compound	space group	system	observed	method	remark	result
GaAl2N3	P3m1	+2% biaxial strain in the (0001) plane, other dimensions held	GaAl2N3 (alloy, P63mc): band gap = 4.87 eV (film, optical transmittance and reflectance)	HSE06	-	calculated direct band gap 4.081 eV
Cd2SnSiP4	I-42m	-	-	PBEsol	without LO-TO splitting	ω_max(Γ) 471 cm-1